Simulation summary

IrZnF6 (R-3, No. 148) / PBEsol / density of states within about 0.2 eV of the Fermi level 0.846 states/eV per atom / spin polarisation near the Fermi level -97.03 % / shear modulus (Hill average) 22.95 GPa / Young's modulus (Hill average) 56.08 GPa / elastic constant C11 54.10 GPa / elastic constant C12 6.37 GPa
Zn5Hg3S5Se3 (P3m1, No. 156), -0.5% biaxial strain in the (0001) plane / r2SCAN / strain normal to the (0001) plane 0.355 %
Ga5InAsSb5 (P3m1, No. 156) / PET-OMat-S (machine-learned potential) / volume 29.9 Å³/atom
Pb7Gd3 (Cmmm, No. 65), on the lattice of Gd3Sn7 / PBEsol / density of states within about 0.2 eV of the Fermi level 0.508 states/eV per atom / spin polarisation near the Fermi level -23.67 % / shear modulus (Hill average) 37.81 GPa / Young's modulus (Hill average) 98.68 GPa / largest spin moment on one atom 7.006 μB / Poisson's ratio (Hill average) 0.305
copper(II) oxide (CuO) (Cmce, No. 64) / PBEsol / volume 10.1 Å³/atom [measured: CuO (C2/c): volume 9.85 Å³/atom (diffraction)]
C6Cl4S6Ru2 (C2/m, No. 12), at 2 GPa / BEEF-vdW / volume 24.8 Å³/atom
CdCs2GeTe4 (I-42m, No. 121) / CAM-B3LYP / computed band gap 4.16 eV
CeAgCd2 (Pm-3m) / PBEsol / magnetic moment 0.30 μB/atom